Simulation summary

KCaBi (space group P4/nmm, no. 129); r2SCAN+rVV10; shear modulus: 10 GPa; Young's modulus (Y): 25 GPa
K2PtS (space group Cmcm, no. 63); DFT-r2SCAN; D_calc: 5.15 g/cm3; ΔE vs. competing phases: 84 meV atom⁻¹; cohesive energy per atom: 3.45 eV atom⁻¹
Sr2LaFe2O7 (space group I4/mmm, no. 139); DFT-r2SCAN; heat of formation: -2.63 eV atom⁻¹
Li3Mn2(PO4)3 (space group Pna21); r2SCAN+U; cell volume per atom: 11.2 A^3/atom
Cs4CdBiP (space group R3m); DFT-PBE; net magnetization: 0.00 Bohr magnetons per atom
Tl5Tm2Bi3Te10 (space group R-3m); r2SCAN+rVV10 (remark: 4f moments left out); net magnetization: 0.00 Bohr magnetons per atom
Cl2O4 (space group P21/m, no. 11); r2SCAN+D4; net magnetization: 0.00 Bohr magnetons per atom
elpasolite K2LiAlF6; r2SCAN+rVV10; D_calc: 3.21 g/cm3; cohesive energy per atom: 4.79 eV atom⁻¹ [experiment: K2LiAlF6 (high-temperature form, P3m1): density 2.998 g/cm³ (single crystal, X-ray density, X-ray diffraction)]
La3CoO6 (space group Cmc21), double counting: following, kelvin: 600; PBEsol+DMFT at 600 K; mean long-time local moment on cobalt in dynamical mean-field theory: 3.7 μ_B
Rb2Mn2Pd3Br12 (space group P21/m, no. 11); r2SCAN+U+rVV10; maximum atomic magnetic moment μ_max: 4.52 μ_B; magnetization: 0.00 T; E(lowest non-FM order) − E(FM): -10 meV per magnetic atom
LiSbO3 (space group C2/m, no. 12); DFT-r2SCAN; cell volume per atom: 11.6 A^3/atom [experiment: LiSbO3 (Pnna): volume 10.78 Å³/atom (diffraction)]
α-Cu3V2O8; DFT-r2SCAN; D_calc: 4.50 g/cm3; ΔE vs. competing phases: 0 meV atom⁻¹ [experiment: density 4.5 g/cm³ (mcbirneyite, calculated from X-ray cell)]
chalcopyrite AgGaS2; DFT-HSE06; calculated direct gap E_g^dir: 2.23 eV; D_calc: 4.61 g/cm3; ΔE vs. competing phases: -93 meV atom⁻¹ [experiment: band gap 2.73 eV, density 4.72 g/cm³ (chalcopyrite, X-ray)]
Na2BaFeO5 (space group P4/nmm); r2SCAN+U; weight fraction released as O2 in the first step: 2.3 %
U5ON3 (space group P3m1, no. 156); DFT-r2SCAN; maximum atomic magnetic moment μ_max: 1.80 μ_B; magnetization: 0.22 T; magnitude of the spin polarization at the Fermi level: 4 %; E(lowest non-FM order) − E(FM): -8.2 meV per magnetic atom
RbTl2AlF6 (space group Fm-3m); r2SCAN0; calculated direct gap E_g^dir: 6.93 eV; D_calc: 6.13 g/cm3; ΔE vs. competing phases: 26 meV atom⁻¹